Computed values

Within PBEsol, a sheet of VSn2S6 (+1% biaxial strain in its plane) (remark: doubtful) is found to have a magnetic moment of 0.11 μB/atom.
Ta<sub>2</sub>NbSi<sub>6</sub> (#21) (in the unit cell of Ta<sub>2</sub>NbGe<sub>6</sub>) was studied in optB88-vdW, where its average DOS within approximately ±0.2 eV of the Fermi level equals 0.373 states/eV per atom.
MoHf2CN2 (P3m1) (-1% biaxial strain parallel to (0001)) was studied in PBEsol, where its calculated band gap E<sub>g</sub> equals 0.00 eV.
Within PBEsol, CaY<sub>2</sub>CrO<sub>6</sub> (#148) is found to have a cell volume per atom of 12.4 Å³ per atom.
Within PBEsol, HfZrVRe<sub>3</sub> (#186) (biaxially strained by +3% in the (0001) plane) is found to have a cell volume per atom of 17.2 Å³ per atom.
Y<sub>2</sub>ZrSiO<sub>7</sub> (#8) was studied in PBEsol, where its cell volume per atom equals 14.5 Å³ per atom.
Within PBE, SrMgS<sub>2</sub> (#166) (remark: doubtful) is found to have a lowest zone-center optical phonon frequency (negative if imaginary) of 151.7 cm^-1.
Within PBEsol, TaVWN3 (Amm2) (-1.2% uniaxial strain along [001]) is found to have a cell volume per atom of 9.7 Å³ per atom.
Within PBE, InGa<sub>3</sub>Al<sub>2</sub>P<sub>6</sub> (#8) (biaxially strained by +1.6% in the (100) plane) is found to have a lattice parameter along the a axis of 20.42 Å, a unit-cell edge length b of 4.007 Å, a length of lattice vector c of 6.941 Å, a D<sub>calc</sub> of 3.505 g/cc, an average nearest-neighbor distance of 2.402 Å and a shortest Al–neighbor distance in the first coordination shell of 2.367 Å.
ordered AlP<sub>0.75</sub>As<sub>0.25</sub> (#8) was studied in r2SCAN (remark: doubtful), where its conduction-band effective mass equals 0.32 m₀.
HfTlAlP<sub>2</sub> (#115) was studied in PET-OMAD-S (machine-learned potential), where its formation energy per atom equals -0.23 eV atom⁻¹.
In the lab, YTaO4 (M' monoclinic, P2/c) shows a formation enthalpy of -2067 kJ/mol (powder, 298 K, oxide melt solution calorimetry with literature oxide enthalpies). yttrium orthotantalate (YTaO<sub>4</sub>) (#65) was studied in MACE-MPA-0 (machine-learned potential), where its formation energy per atom equals -3.32 eV atom⁻¹.